Simulation summary

antiperovskite Na3OCl, (111)-plane biaxial strain: -1% / DFT (PBEsol) / lowest ω_opt(Γ) (< 0 if imaginary): 72.63 cm⁻¹ / direction-averaged optical dielectric constant: 2.933 / zero-frequency electronic refractive index (directional average): 1.713 / birefringence (ne − no): 0.001
W3CrO12 (Cm), pressure: 5 GPa / PET-OMat-S (machine-learned potential) / volume: 13.7 Å³/atom
Cs2AgScF6 (Fm-3m) / DFT (PBEsol) / Poisson's ratio (Hill): 0.372 / isotropic aggregate VP: 3.669 km s⁻¹ / S-wave velocity of the polycrystalline material: 1.655 km s⁻¹ / θD from the mean sound velocity: 213.1 K
In3AlN2As2 (R3m) / DFT (PBE) / volume: 20.9 Å³/atom
Na3BiSbCl9 (P3m1) / PET-MAD-S 1.6 (machine-learned potential) (remark: without LO-TO splitting) / maximum zone-center phonon frequency (no LO-TO splitting): 311 cm⁻¹
Ti3Ta3Al2C4 (P-3m1) / PET-MAD-S 1.6 (machine-learned potential) (remark: without LO-TO splitting) / maximum zone-center phonon frequency (no LO-TO splitting): 680 cm⁻¹
rutile HfO2, (001)-plane biaxial strain: +0.8% / DFT (PBEsol) / orientationally averaged effective hole mass (harmonic average): 2.015 m0 / total energy per atom referenced to zero strain: 1.699 meV per atom / average in-plane normal stress (+ tensile, − compressive): 3.022 GPa
WRu2 (P-3m1) / PET-OMat-S (machine-learned potential) / lowest ω_opt(Γ) (< 0 if imaginary): -101.8 cm⁻¹
SiC (P3m1) / DFT (PBEsol) / volume: 10.5 Å³/atom; vs experiment: SiC (R3m): volume = 10.35 Å³/atom (diffraction)
SrSnZr2O6 (Pmm2) / WC / formation energy per atom: -3.10 eV/atom
TiTaNb2Co8 (P3m1) / DFT (PBE) (remark: doubtful: it includes the strain energy of another functional's geometry) / formation energy per atom: -0.20 eV/atom
ScAlO3 (Cm) / SevenNet-l3i5 (machine-learned potential) / lowest ω_opt(Γ) (< 0 if imaginary): 108.9 cm⁻¹
In2GaPAs2 (Imm2) / MACE-MPA-0 (machine-learned potential) (remark: without LO-TO splitting) / maximum zone-center phonon frequency (no LO-TO splitting): 307 cm⁻¹
MnMoN2 (P-6m2), (11-20)-plane biaxial strain: +2% / DFT (r2SCAN) / DOS near EF (about ±0.4 eV): 0.432 states/eV per atom / highest spin magnetic moment among all atomic sites: 2.837 μB
Cd3ZnTe2Se2 (Amm2) / DFT (PBEsol) / volume: 29.6 Å³/atom
HfZrO4 (Pmmn), ε_[100] = -1.6%, uniaxial / DFT (PBEsol) / maximum distance from Zr to its first-shell neighbors: 2.081 Å / strain averaged over the two transverse directions: 0.563 %